First-principles data

HSE06@PBE run on ordered Mg0.5Zn0.5O in #156, (11-20) face, 9.9 Å film finished: calculated band gap = 3.75 eV [measured: Mg0.5Zn0.5O (alloy): band gap = 4.5 eV (film, metastable solid solution)]
GGA-PBEsol run on fcc Pt finished: density of states within about 0.2 eV of the Fermi energy = 1.883 states/eV per atom, avg. Fermi velocity vF = 4.090 10⁵ m/s
LDA (VWN) run on ordered Zn0.5Cd0.5Ga2O4 in #216 (remark: doubtful: it includes the strain energy of another functional's geometry) finished: mixing enthalpy with respect to Fd-3m CdGa2O4 and Fd-3m ZnGa2O4 = 14.74 meV/atom
DFT-LDA run on Zr2Pt3S3Se7 in #156 finished: density of states within about 0.4 eV of the Fermi energy = 0.162 states/eV per atom
GGA-PBE run on orthorhombic MgSiN2 in #33, (100) face, 5.3 Å film finished: calculated band gap = 2.29 eV [measured: bulk MgSiN2 (wurtzite-type superstructure, orthorhombic, Pna21): band gap = 5.6 eV (powder, X-ray absorption and emission spectroscopy)]
GGA-PBE run on hexagonal La2O3, (0001) face, 6.2 Å film finished: calculated minimum direct band gap = 3.947 eV [measured: La2O3 (C-form, Ia-3): optical gap = 5.6 eV (film, onset of strong absorption, UV absorption edge)]
GGA-PBEsol run on KHg2, (110) surface slab, about 11 Å thick, with Zn for the outermost Hg (remark: doubtful) finished: density of states within about 0.2 eV of the Fermi energy = 0.461 states/eV per atom
GGA-PBEsol run on CuPt-ordered GaAs0.5Sb0.5, (11-20) face, 8.3 Å film finished: ionization potential = 4.76 eV
MACE-MPA-0 (machine-learned potential) run on ordered CeP0.5As0.5 in #166 finished: lowest optical-branch frequency at the BZ center (negative for an imaginary mode) = 110.1 cm^-1
GGA-PBE run on antifluorite Na2Te, (110) face, 15.5 Å film finished: conduction band minimum below the vacuum level = 2.66 eV
SevenNet-l3i5 (machine-learned potential) run on MgNiF4 in Cmmm finished: V/N = 11.5 Å3/atom
rev-vdW-DF2 run on LiOH in P4/nmm, sheet, 3 layers finished: out-of-plane distance between the outermost atoms = 12.27 Å, average spacing between adjacent layers = 4.309 Å
PBE+D3(BJ) run on 3R-WS2 in #160, 2D sheet, 2 layers finished: electron effective mass m* = 0.65 m0
DFT-LDA run on LaY in #187, (11-20) face, 8.9 Å film finished: density of states within about 0.2 eV of the Fermi energy = 1.766 states/eV per atom
LAK run on Ti4CN3 in P4/mmm, neutral N-on-C antisite, 32-atom cell, from the pure elements (remark: doubtful: it includes the strain energy of another functional's geometry) finished: formation energy = -1.75 eV
SevenNet-0 (machine-learned potential) run on CsMn2P2 in #139, (101) face, 11.1 Å film finished: E_surf = 0.81 J/m2